Computed values

| Crystal | Symmetry | Case | Method | Remark | Result | experimental value |
|---|---|---|---|---|---|---|
| Sn₂Ag₃In₂ | C2/m | shear strain of +2.25% between the [100] and [010] directions | DFT-LDA | - | D(E) averaged from about 0.2 eV below to about 0.2 eV above EF 0.347 states/eV per atom | - |
| ordered In₀.₂Ga₀.₈As | I4̄ | - | PET-OMat-S+D3(BJ) (machine-learned potential) | - | formation energy -0.26 eV/atom | - |
| KLaSn2O6 | P4/mmm | +2.25% shear strain between [110] and [001] | DFT (PBEsol) | - | E(ε) − E(0) 1.513 meV/atom; shear stress 1.760 GPa | - |
| MoV₂TaCN₃ | P3m1 | (0001)-plane biaxial strain: +2.4%, cell clamped out of plane | DFT (r2SCAN) | - | calculated band gap 0.00 eV | - |
| HfTiO4 | Cmmm | - | GW (G0W0@PBE) | - | calculated smallest valence-to-conduction band gap at the same k-point 3.876 eV | - |
| TaNbO5 | I4mm | - | AM05 | - | calculated band gap 1.14 eV | - |
| BST50 (BaSrTi₂O₆) | Pm | -0.8% biaxial strain parallel to (100) | DFT (PBEsol) | - | effective mass of electrons 0.58 m_e | - |
| B2 TiZn | Pm3̄m | - | DFT (PBEsol) | - | VRH shear modulus G 51.57 GPa; E_VRH 136.2 GPa; second-order elastic constant C11 147.6 GPa; second-order elastic constant C12 116.2 GPa; second-order elastic constant C44 107.8 GPa; νH 0.321 | - |
| AlCuMo | Imma | pressurized to 12 GPa | DFT (PBEsol) | - | a 4.672 angstrom; unit-cell edge length b 4.660 angstrom; length of lattice vector c 7.649 angstrom; mass density 7.439 g cm⁻³; average nearest-neighbor distance 2.465 angstrom; mean Mo-site bond distance (CN = 6) 2.460 angstrom | - |
| PdCo₃Te₄ | P2/m | - | DFT (PBE) | doubtful | a 5.417 angstrom; unit-cell edge length b 3.970 angstrom; length of lattice vector c 6.977 angstrom; mass density 8.785 g cm⁻³; average nearest-neighbor distance 2.616 angstrom; interaxial angle β in the conventional cell 91.39 deg | - |
| ordered Mg₀.₅Zn₀.₅O | P3m1 | P3m1 ordering, 12% unlike pairs | DFT (r2SCAN) | doubtful: it includes the strain energy of another functional's geometry | formation energy -2.29 eV/atom | - |
| Ga5InP6 | P3m1 | - | HSE06@PBE | - | calculated band gap 1.96 eV | - |
| Al₂SrSi₂ | P3̄m1 | - | SevenNet-l3i5 (machine-learned potential) | - | volume per atom 22.8 Å³ per atom | - |
| SnTaS₄ | - | sheet, at the lattice parameters of TaSnSe₄ | DFT (PBEsol) | - | average nearest-neighbor distance 2.495 angstrom; vertical height h between the lowest and highest atoms 2.750 angstrom; mean S-site bond distance (CN = 3) 2.567 angstrom | - |
| CoFe₇ | Im3̄m | -3% uniaxial deformation along [110], cell otherwise fixed | MACE-MPA-0 (machine-learned potential) | - | E(ε) − E(0) 12.37 meV/atom; uniaxial stress (+ tensile, − compressive) -11.24 GPa | - |
| CoVSi | Amm2 | +3% biaxial strain parallel to (001) | DFT (PBEsol) | - | longest Co bond length in the first coordination shell 2.731 angstrom; strain along the (001) plane normal -1.904 % | - |
| mercuric oxide (HgO) | P6₃mc | - | DFT (PBEsol) | without LO-TO splitting | highest Γ-point phonon frequency 292 cm^-1 | - |
| sodium sulfide (Na₂S) | P6₃/mmc | pressurized to 8 GPa | CHGNet 0.3.0 (machine-learned potential) | - | volume per atom 17.4 Å³ per atom | Na2S (Fm-3m) at ambient pressure: volume = 23.39 Å³/atom (diffraction) |
| ScBN2 | P3m1 | - | DFT-LDA | - | calculated smallest valence-to-conduction band gap at the same k-point 1.915 eV | - |
| AlIn₃Cu₄O₈ | P2/m | -1% strain applied along the [001] axis | DFT (r2SCAN) | - | volume per atom 12.7 Å³ per atom | - |
| TiCrCN | Cm | - | DFT (r2SCAN) | - | D(E) averaged from about 0.4 eV below to about 0.4 eV above EF 0.153 states/eV per atom; largest single-site spin moment (m_max) 2.300 μB | - |
| CaZrPd4P4 | C2/m | - | DFT (r2SCAN) | - | volume per atom 16.1 Å³ per atom | - |
| HgPbTe₂ | R3̄m | - | DFT (PBEsol) | - | a 4.416 angstrom; length of lattice vector c 21.36 angstrom; mass density 9.155 g cm⁻³; average nearest-neighbor distance 3.077 angstrom | - |
| Ge7SeTe6 | R3 | - | PET-MAD-S 1.6 (machine-learned potential) | - | lowest zone-center optical phonon frequency (negative if imaginary) 63.37 cm^-1 | - |
| cobalt aluminate spinel | - | -3.6% strain applied along the [110] axis | DFT (r2SCAN) | - | largest single-site spin moment (m_max) 2.516 μB | unstrained CoAl2O4 (spinel, Fd-3m): ordered moment = 1.9 μB (for Co, collinear, along [001]) |
| SnTiSrBaO₆ | Pmmm | (100)-plane biaxial strain: +2.4%, cell clamped out of plane | PET-MAD-S 1.6 (machine-learned potential) | - | E(ε) − E(0) 17.72 meV/atom; average in-plane stress (tensile positive) 8.511 GPa | - |
| GaIn₃Te₂Se₂ | C2 | -2.4% uniaxial deformation along [001], cell otherwise fixed | DFT (r2SCAN) | - | calculated band gap 0.39 eV | - |
| FeRhSr₃O₆ | R3̄c | - | PBE+U | - | a 9.686 angstrom; length of lattice vector c 11.10 angstrom | - |
| TiHf₂CN₂ | Imm2 | - | PET-OMAD-S (machine-learned potential) | - | lowest zone-center optical phonon frequency (negative if imaginary) 143.3 cm^-1 | - |
| SnHfSrBaO₆ | P4₂/mmc | - | DFT (PBEsol) | without LO-TO splitting | highest Γ-point phonon frequency 815 cm^-1 | - |
| Sn4S5Te3 | Cm | -1.5% biaxial strain in the (100) plane | PBE+D3(BJ) | - | D(E) averaged from about 0.4 eV below to about 0.4 eV above EF 0.207 states/eV per atom; E(ε) − E(0) 4.173 meV/atom; average in-plane stress (tensile positive) -1.599 GPa | - |
| Sn2SSe3 | P-3m1 | -2% uniaxial strain along [1-100] | PBE+D3(BJ) | - | volume per atom 24.6 Å³ per atom | - |